formula & space group & case & measured & theory & remark & result \\
\hline
BaCaMn$_{8}$As$_{4}$ & P2/m & - & - & HSE06 & - & density of electronic states g(E) within roughly 0.4 eV on either side of the Fermi level 0.228 states/eV per atom; spin polarization near E$_{F}$ -35.37 %; largest single-site spin moment (m$_{max}$) 4.234 Bohr magnetons \\
γ-titanium monoaluminide & P4/mmm & - & - & r2SCAN & without LO-TO splitting & top zone-centre optical mode 316 cm⁻¹ \\
In$_{2}$GaAl$_{2}$Sb$_{5}$ & I$\bar{4}$m2 & - & - & PBEsol & - & lowest optical phonon frequency at Γ (imaginary shown as negative) 32.39 cm⁻¹ \\
KCrSe2 & R-3m & - & saturation moment per atom = 0.6825 μB (in a saturating field, 2 K, vibrating-sample magnetometry) & HSE06 & - & net magnetic moment μ 0.75 Bohr magnetons per atom \\
hexagonal lanthanum oxysulphide & - & - & volume = 19.70 Å³/atom (diffraction) & r2SCAN & - & average volume per atom 19.8 A^3/atom \\
Sn2Mg3S4Se & R3m & - & - & EV93 & - & conduction-band effective mass 0.89 m0 \\
Zr$_{2}$WAu & P4/mmm & - & - & AM05 & - & density of electronic states g(E) within roughly 0.2 eV on either side of the Fermi level 0.791 states/eV per atom; mean Fermi speed 4.170 10⁵ m/s \\
β-CrPO4 & Cmcm & spins alternating (010) planes & - & mBJ & - & theoretical E$_{gap}$ 3.23 eV \\